DFT results

ZrVSe4 (space group P21), (100) surface, 11.1 Å film / DFT-HSE06 / magnetization M 0.18 μB/atom
orthorhombic ZrNiPt7 (space group #42) / DFT-PBEsol / magnetization M 0.06 μB/atom
monoclinic Ag3MnF7 (space group #8) / DFT-HSE06 / magnetization M 0.27 μB/atom
tetragonal Zr2TiGa2 (space group #127), (100) facet, thickness t = 10.5 Å / DFT-HSE06 / magnetization M 0.49 μB/atom
Ca2Mn2CuNiAs4 (space group I212121) / DFT-r2SCAN / magnetization M 0.79 μB/atom
monoclinic CoPt3Ni2 (space group #12) / DFT-HSE06 / magnetization M 0.90 μB/atom
NbMnFeAl (space group F-43m), (110) surface, 10.4 Å film / DFT-r2SCAN / magnetization M 1.00 μB/atom
monoclinic K2IrBr6 (space group #12), (001) facet, thickness t = 11.9 Å / DFT-HSE06 / magnetization M 0.11 μB/atom
rhombohedral Tl2MnSnCl6 (space group #148), (11-20) facet, thickness t = 11.1 Å / DFT-PBEsol (remark: not the ground state) / magnetization M 0.50 μB/atom
rhombohedral RbCrF6 (space group #148) / DFT-HSE06 / magnetization M 0.12 μB/atom
rhombohedral GdLaO2 (space group #166) / DFT-PBEsol / magnetization M 1.69 μB/atom
FeRh2Al3 (space group P4/mmm), (110) surface, 4.1 Å film / DFT-HSE06 / magnetization M 0.38 μB/atom
HoOF (space group R-3m) / MS1 / magnetization M 1.33 μB/atom
tetragonal Nb5Cr4Al (space group #123), (101) facet, thickness t = 12.2 Å / DFT-PBEsol / magnetization M 0.19 μB/atom
DyAgSb2 (space group P4/nmm) / DFT-PBEsol / magnetization M 1.17 μB/atom [measured: saturation moment per atom 2.525 μB (in a saturating field, in the basal plane, 2 K, magnetisation)]
orthorhombic Co2Ge (space group #62), (100) facet, thickness t = 7.4 Å / HISS / magnetization M 1.18 μB/atom